Simulation summary

Calculations on Ag3AsS4 (space group I-42m) with r2SCAN+D3(BJ)-ATM yield a volume of 22 Å³/atom. Measurements on Ag3AsS4 (Pmn21) find a volume of 22.33 Å³/atom (diffraction).
With DFT-HSE06, we obtain for Bi$_{\mathrm{Se}}$ in orthorhombic MgCd$_2$SSe$_2$ (space group Imm2) (1 in 10) a lattice constant a of 4.184 Å, a lattice constant b of 12.88 Å, a lattice constant c of 6.082 Å, a mean distance from the doped site to its 4 nearest neighbours of 2.844 Å and a change in volume per atom of 1.942 %.
Calculations on an orthorhombic TaWMo$_2$(010) slab (space group Imm2) (6.7 Å film) with DFT-r2SCAN yield a density of states within about 0.2 eV of the Fermi level of 0.937 states/eV per atom.
Calculations on V$_{\mathrm{S}}^{×}$ (site 5 of 8) in monoclinic Hf$_2$ZrNbS$_8$ (space group Pm) (24-atom cell, from the pure elements) with HSE06+D3(BJ) (remark: doubtful: it includes the strain energy of another functional's geometry) yield a formation energy of 4.3 eV.
With r2SCAN+SOC, we obtain for cubic CaPtPdIn (space group F$\bar{4}$3m) a density of states within about 0.4 eV of the Fermi level of 0.438 states/eV per atom.
Calculations on orthorhombic Al$_3$As$_2$Sb (space group Pmn2$_1$) with rVV10 yield an electron effective mass of 0.34 m_e.
Calculations on monoclinic ordered CdSiP$_{1.5}$As$_{0.5}$ (space group C2) with DFT-HSE06 yield a formation energy of -0.2 eV/atom.
With OFR2, we obtain for a neutral Te vacancy (site 2 of 2) in Hf3PtS4Te4 (space group P2/m) (24-atom cell) a density of states within about 0.4 eV of the Fermi level of 0.373 states/eV per atom.
Calculations on a sheet of In2Si2TeS5 with vdW-DF3-opt2 (remark: doubtful: it includes the strain energy of another functional's geometry) yield an energy of mixing from InSiTe3 and InSiS3 as such sheets of 12.09 meV/atom.
Calculations on an orthorhombic CuTa$_2$O$_6$(100) slab (space group Imm2) (8.5 Å film) with HSEsol yield a largest spin moment on one atom of 0.721 μB.
With DFT-HSE06, we obtain for S substituting for As (site 2 of 2) in Y4SiAs2Se (space group I-4m2) (1 in 8) a substitution energy of -1.2 eV.
Calculations on an orthorhombic BaAu$_2$SnS$_4$(010) slab (space group I222) (3.8 Å film) with DFT-r2SCAN yield an ionization potential of 6.0 eV.
With DFT (LDA), we obtain for a neutral Ca-on-Al antisite in CaMg8Al4 (space group C2/m) (26-atom cell, from the pure elements) (remark: doubtful: it includes the strain energy of another functional's geometry) a formation energy of 0.5 eV.
With DFT-HSE06, we obtain for Sr$_{\mathrm{Ba}}$ (10-fold site) in monoclinic Ba$_2$GeBi$_2$ (space group C2/m) (1 in 12) a computed gap between filled and empty levels of 0.000 eV.
Calculations on orthorhombic Cu$_2$ZnSnS$_4$ (space group Pmn2$_1$) with DFT-r2SCAN yield a lattice constant a of 7.606 Å, a lattice constant b of 6.615 Å and a lattice constant c of 6.305 Å.
With r2SCAN+SOC, we obtain for Nb3Te (space group Pm-3n) a density of states within about 0.4 eV of the Fermi level of 0.480 states/eV per atom.